{"compound": "Mg₂PbI₆", "space_group": "P3̄m1", "method": "r2SCAN+rVV10", "volumetric mass density [g/cm^3]": 5.11, "E_hull (compound itself excluded from the hull) [meV per atom]": 18, "cohesion energy [eV atom⁻¹]": 2.76}
{"compound": "ScPt2Al", "space_group": "Fm-3m", "system": "(331) surface", "method": "r²SCAN", "E_surf [J/m²]": 1.4}
{"compound": "K₆PCl₃", "space_group": "R3", "method": "HSE06", "calculated direct gap Eg^dir [eV]": 1.03}
{"compound": "TiN: the TiN(001) surface with 1 Hf, 1 N and 2 H added, structure 2adc39", "method": "Our DFT code (PBEsol)", "energy relative to the starting structure [eV]": -4.95}
{"compound": "CdSb₂O₆", "space_group": "P3̄1c", "method": "r2SCAN+rVV10", "formation energy per atom [eV atom⁻¹]": -1.5}
{"compound": "ThNI", "space_group": "P4/nmm", "method": "r2SCAN+D4", "volume [Å3/atom]": 26}
{"compound": "W Σ5(310) with B and C", "method": "VASP (PBEsol)", "embrittling potency [eV per solute]": -0.480}
{"compound": "ordered Ba₀.₇₅Ca₀.₂₅Tb₂PdO₅", "space_group": "I4/m", "method": "r²SCAN", "formation energy per atom [eV atom⁻¹]": -3.0}
{"compound": "CeP2", "space_group": "P21/c", "method": "r2SCAN+rVV10", "formation energy per atom [eV atom⁻¹]": -1.2}
{"compound": "−1.6%-strained GaIn₃As₄", "method": "PBEsol", "mixing enthalpy ΔH_mix relative to the binaries [meV per atom]": 13.2}
{"compound": "VZr₂As₂", "space_group": "I4/mmm", "method": "r2SCAN+rVV10", "formation energy per atom [eV atom⁻¹]": -1.1}
{"compound": "Ir₂HfLa", "space_group": "Cmcm", "method": "r2SCAN+rVV10", "volume [Å3/atom]": 20}
{"compound": "CuScO₂ grown at 550 °C (anion share 0.8, Cu share 1) with Mg at a doping level of 10^17.5 cm⁻³", "method": "VASP (PBEsol with hybrid band edges)", "acceptor ionization energy EA [eV]": 0.256}
{"compound": "CuTiH", "space_group": "P4/nmm", "method": "r²SCAN", "formation energy per atom [eV atom⁻¹]": -0.3}
{"compound": "Co₂Y₂I", "space_group": "P6̄m2", "method": "r²SCAN", "remark": "the magnetic order is undecided", "magnetic energy difference ΔE = E_other − EFM (lowest-energy other order) [meV per magnetic atom]": 2}
{"compound": "H2P–Si–Si(O)(O)–OH dimers", "method": "VASP (PBE, half hole)", "O 1s CLS [eV]": 0.69, "ΔBE(Si 2p, left atom) [eV]": 0.46, "Si 2p XPS shift of the right-hand atom [eV]": 2.88}
{"compound": "hexagonal K2SiF6", "space_group": "P63mc", "lab value": "K2SiF6 (Fm-3m): optical gap = 9.6 eV (powder, 7.3 K, exciton peak in synchrotron VUV luminescence excitation spectrum)", "method": "r²SCAN", "calculated direct gap Eg^dir [eV]": 8.62}
{"compound": "Si dimer terminated by Br on the left atom and OH on the right at a strain of +0.5%", "method": "PBE", "sum of the strain and steric energies [eV per dimer]": 0.01, "electron removal energy [eV]": 4.95}
{"compound": "PtPd₂Rb₂", "space_group": "P3̄m1", "method": "r²SCAN", "magnetic moment [Bohr magnetons per atom]": 0.0}
{"compound": "SiGeO₄ with the LAU topology and 4 NH bridges", "method": "Our DFT code (PBE-D3)", "stiffness under uniform strain [GPa]": 25.7, "refr. index": 1.500, "static permittivity": 4.38}
{"compound": "Al₃Ni₄Si₅", "space_group": "P4̄3m", "method": "r²SCAN", "volume [Å3/atom]": 13}
{"compound": "575 °C-annealed BAs with a BP content of 10% and beryllium doping of 10^18.92 cm⁻³ (growth conditions: 900 °C, anion share 0.5, 10^−3 bar hydrogen)", "method": "VASP (PBEsol with hybrid band edges)", "remark": "in holes, at the solubility limit", "common logarithm of the doping limit per cubic centimetre": 19.13}
{"compound": "GaHf₂Sb₃", "space_group": "P4̄m2", "method": "PBE", "formation energy per atom [eV atom⁻¹]": -0.4}
{"compound": "Ti4MoSiSb2", "space_group": "I4/mcm", "system": "(100) surface", "method": "r²SCAN", "WF [eV]": 4.1}